Ti2MoZr6N3 [C2/m], -2% uniaxial strain along [010] by r2SCAN meta-GGA → longest distance from Mo to its first shell of neighbours 2.071 Å, mean transverse strain 0.565 %
bcc tantalum by r2SCAN meta-GGA → density of states within about 0.2 eV of the Fermi level 1.274 states/eV per atom, mean Fermi velocity 6.148 10⁵ m/s, Drude plasma energy (mean over directions) 8.863 eV, resistivity times mean free path, ρλ (mean over directions) 4.341 10⁻¹⁶ Ω m²; vs measured: plasma energy 7.2 eV (295 K, Drude fit)